Computed values

GaAl2PAs2 in No. 156, at 1.5 GPa by DFT-PBEsol => static relative permittivity 12
In2GaAlSe6 in No. 187 by PBE+D3 (remark: doubtful: it includes the strain energy of another functional's geometry) => formation enthalpy -0.5 eV atom⁻¹
lanthanum tritelluride (LaTe3) in No. 63, uniaxial strain ε = +1% along [010] by PBE+D3(BJ) => density of electronic states g(E) within roughly 0.2 eV on either side of the Fermi level 0.238 states/eV per atom, E_strained − E_unstrained 0.471 meV atom⁻¹, uniaxial tensile stress (negative in compression) 0.523 GPa
8H-carborundum in No. 186 by HSE06@PBE => theoretical E_g 2.7 eV [measured: band gap 2.86 eV (8H, indirect, exciton gap)]
AlNbO4 in P-4m2 by DFT-PBEsol => atomic volume 10 Å^3/atom
VHfCN in No. 123, biaxially strained by +2% in the (001) plane, cell otherwise fixed by MACE-MPA-0 (machine-learned potential) => E_strained − E_unstrained 15.30 meV atom⁻¹, average in-plane stress (σ_xx + σ_yy)/2 (tensile > 0) 10.68 GPa
V2Ta3C5 in C2/m by rVV10 => density of electronic states g(E) within roughly 0.2 eV on either side of the Fermi level 0.485 states/eV per atom
tetragonal magnesium difluoride, (001) plane strained biaxially by -2.4% by DFT-PBEsol => out-of-plane strain ε_⊥ for the (001) orientation 1.673 %
WMoTe4, 2D sheet, isotropic in-plane strain of +2% by PBEsol+SOC => vacuum work function 4.6 eV
Mo2Ru3Ag3 in No. 38 by DFT-PBE => density of electronic states g(E) within roughly 0.2 eV on either side of the Fermi level 0.670 states/eV per atom
TaWCo6 in No. 187 by PET-OMat-S (machine-learned potential) => C44 109.2 GPa
MgCdZn2S4 in No. 156 by DFT-PBE => hole effective mass (harmonic mean over directions) 0.527 m_0, shear modulus (VRH average) 23.86 GPa, Young's modulus (Voigt–Reuss–Hill average) 63.33 GPa, C11 93.72 GPa, C12 47.17 GPa
Sn2AlTaO6 in P4/mmm by DFT (LDA) => theoretical density 7.673 g/cm3, mean nearest-neighbour distance 2.046 angstrom, unit-cell parameter a 3.898 angstrom, cell parameter along the c axis 7.712 angstrom, mean distance d_avg of the 12 nearest atoms from the Sn site 2.755 angstrom
Pb2TiMnO6 in No. 123 by SevenNet-l3i5 (machine-learned potential) (remark: without LO-TO splitting) => highest Γ-point phonon frequency 647 cm⁻¹
pyrite-type germanium(IV) oxide, at 12 GPa by DFT-PBEsol => lowest optical-branch frequency at the BZ center (negative for an imaginary mode) 183.6 cm⁻¹
tetragonal caesium superoxide, biaxially strained by +2% in the (001) plane, cell otherwise fixed by SevenNet-l3i5 (machine-learned potential) (remark: without LO-TO splitting) => highest Γ-point phonon frequency 1108 cm⁻¹ [measured: unstrained CsO2 (I4/mmm): highest zone-centre phonon 1136 cm⁻¹ (single crystal, Raman)]
Sn4PtS10 in P-3m1, on the lattice of Sn4PtSe10 by rev-vdW-DF2 => theoretical E_g (direct) 0.795 eV
AlS, sheet by HSE06@PBE => ionization energy 6.6 eV
Cs2LiAsI6 in No. 123, biaxially strained by +3% in the (001) plane, cell otherwise fixed by DFT-PBEsol => density of electronic states g(E) within roughly 0.2 eV on either side of the Fermi level 0.392 states/eV per atom, E_strained − E_unstrained 9.193 meV atom⁻¹, average in-plane stress (σ_xx + σ_yy)/2 (tensile > 0) 1.203 GPa
B20 RuGe in P213, +1.5% biaxial strain in the (001) plane by DFT-PBEsol => theoretical density 10.11 g/cm3, mean nearest-neighbour distance 2.454 angstrom, smallest first-neighbour distance of germanium 2.454 angstrom, maximum first-shell Ge–neighbour separation r_max 3.052 angstrom, out-of-plane strain ε_⊥ for the (001) orientation -1.639 %
Mg2HgZnO4 in No. 123 by MACE-MPA-0 (machine-learned potential) => C44 65.02 GPa, polycrystalline Poisson's ratio ν (Hill average) 0.344, polycrystalline P-wave velocity 5.403 km/s, polycrystalline transverse sound velocity 2.635 km/s, Debye temperature from elastic constants 390.2 K
TaSbO5 in No. 6, uniaxial strain ε = +3.6% along [010] by DFT-PBE => theoretical E_g 0.6 eV
KLiO in No. 216 by PW91 => formation enthalpy -1.1 eV atom⁻¹
Be2Cr in P63/mmc by DFT-PBE (remark: doubtful) => atomic volume 9 Å^3/atom
Ti2N2O in No. 36 by DFT-PBE => atomic volume 17 Å^3/atom
A15 Ti3Ir by DFT-PBE => lowest optical-branch frequency at the BZ center (negative for an imaginary mode) 99.50 cm⁻¹
ScVC2 in No. 166, (0001) plane strained biaxially by +1.5% by DFT (LDA) => atomic volume 10 Å^3/atom
In2AlPAs2 in No. 8, at 2 GPa by DFT-PBE => hole effective mass (harmonic mean over directions) 0.120 m_0
As4Se4BrClI2, sheet, +0.75% uniaxial strain along a shortest lattice vector by TPSS => ionization energy 5.4 eV
PdCoNi6 in No. 123 by DFT-PBE => theoretical density 9.332 g/cm3, mean nearest-neighbour distance 2.489 angstrom, unit-cell parameter a 3.590 angstrom, cell parameter along the c axis 7.145 angstrom, mean distance d_avg of the 12 nearest atoms from the Pd site 2.575 angstrom
BiSbTe3 in No. 160 by PBE+D3 (remark: doubtful: the gap is so narrow that the bands may be crossed or inverted) => theoretical E_g (direct) 0.084 eV
SnH in No. 131 by DFT-PBEsol => theoretical density 6.272 g/cm3, mean nearest-neighbour distance 2.139 angstrom, unit-cell parameter a 3.920 angstrom, cell parameter along the c axis 4.126 angstrom, mean distance d_avg of the 4 nearest atoms from the Sn site 2.215 angstrom